Computed values

[DFT-PBEsol] HfZr3N4 (Cmmm): density of states within about 0.4 eV of the Fermi energy = 0.322 states/eV per atom
[DFT-PBEsol] thortveitite-type indium pyrosilicate: calculated Eg = 2.62 eV
[vdW-DF-C09] monoclinic Ni-Cu compound Ni2Cu5 (C2/m, No. 12): density of states within about 0.2 eV of the Fermi energy = 0.525 states/eV per atom
[PBE+D3(BJ)] monoclinic PtSnS2Se2 (Pm, No. 6): enthalpy of formation = -0.44 eV per atom
[PET-MAD-S 1.6 (machine-learned potential)] rhombohedral zirconium rhodium bismuth antimonide Zr2Rh2BiSb (R3m, No. 160): enthalpy of formation = -0.99 eV per atom
[DFT-PBE] tetragonal tungsten digermanide (I4/mmm, No. 139), (110) surface plane, 9.5 Å film: γ_surf = 1.65 J/m^2
[DFT (LDA)] triclinic Sn3Se2S4 (P-1, No. 2), two-dimensional structure, 2 layers: electron affinity (EA) = 5.54 eV
[PBEsol+D3(BJ)] rhombohedral bismuth(III) iodide, two-dimensional structure, 4 layers: calculated direct band gap = 2.326 eV [experiment: bulk BiI3 (R-3): smallest direct gap 1.96 eV (single crystal, spectroscopic ellipsometry)]
[r2SCAN+rVV10] monoclinic Cd4P6ICl (C2, No. 5): hole effective mass (harmonic mean over directions) = 0.533 m_0
[PBE+D3(BJ)] MoSSe (P63mc), sheet, 1 layer: cleavage energy Ecl = 0.57 J/m^2
[PBE+D3(BJ)] Cd2SSe (R3m), (11-20) surface, 8.4 Å film: electron affinity (EA) = 4.24 eV
[DFT-PBEsol] orthorhombic Al6As4SbP (C222, No. 21): hole effective mass (harmonic mean over directions) = 0.247 m_0, G_VRH = 38.07 GPa, Young's modulus E in the Hill approximation = 96.81 GPa, maximum phonon frequency at Γ (simulation cell) = 411.8 cm-1, mixing energy relative to Al3As2Sb and Al3As2P in the I-4m2 structure = 3.361 meV atom⁻¹, νH = 0.271
[EAM (force field)] h-Al2Ti, (010) surface plane, 17.9 Å film: γ_surf = 1.09 J/m^2
[DFT-PBEsol] zinc telluride, (10-10) thin film, about 7 Å thick, with S for the outermost Te: valence band maximum below the vacuum level = 5.87 eV
[AM05] Ba2HfZrSO5 (Imma): hole effective mass (harmonic mean over directions) = 0.922 m_0
[DFT (LDA)] rocksalt thallium monoiodide, (001) surface plane, 3.6 Å film (remark: doubtful: it includes the strain energy of another functional's geometry): γ_surf = 0.19 J/m^2
[r2SCAN+rVV10] rhombohedral nickelous bromide (R-3m, No. 166), two-dimensional structure, 2 layers: valence band maximum below the vacuum level = 6.60 eV
[HSE06@PBE] SnSiO4 (Cmmm), N substituting for O (4-fold site), under +3% of biaxial strain in the (010) plane ({110} on the underlying tetragonal axes), 12.5% N: calculated largest gap near EF = 2.685 eV, calculated electronic gap between occupied and empty levels = 2.685 eV, M_tot per cell = 1 μB, largest single-site spin moment (m_max) = 0.316 μB
[DFT-r2SCAN] triclinic lithium aluminum gallium oxide Li4AlGa3O8 (P1, No. 1): mean atomic volume = 10.6 Å^3/atom
[DFT-PBEsol] tetragonal potassium lanthanum ruthenium oxide KLaRuO4 (I4mm, No. 107), substitutional nitrogen impurity at the oxygen site (next to 1 Ru), under +3% of biaxial strain in the (001) plane, 25% N: a-axis length = 3.970 Å, lattice parameter c = 12.22 Å, average distance from the dopant site to its nearest neighbor = 1.834 Å, lattice volume change on a per-atom basis = -0.403 %
[optB88-vdW] Ni4GeSi3 (R3), Pd substituting for Ni (next to 1 Ge, 6 Ni and 6 Si), 6.25% Pd: density of states within about 0.4 eV of the Fermi energy = 0.390 states/eV per atom
[DFT-PBEsol] t-zirconium(IV) oxide, (101) surface plane, 14.7 Å film: valence band maximum below the vacuum level = 6.82 eV
[DFT-PBE] orthorhombic Ta3CN2 (Amm2, No. 38), (010) surface plane, 4.6 Å film: density of states within about 0.2 eV of the Fermi energy = 1.060 states/eV per atom
[DFT-PBE] Hf2ZrSe3Te3, As substituting for Te (site 1 of 3) in a sheet, 16.7% As: density of states within about 0.4 eV of the Fermi energy = 0.203 states/eV per atom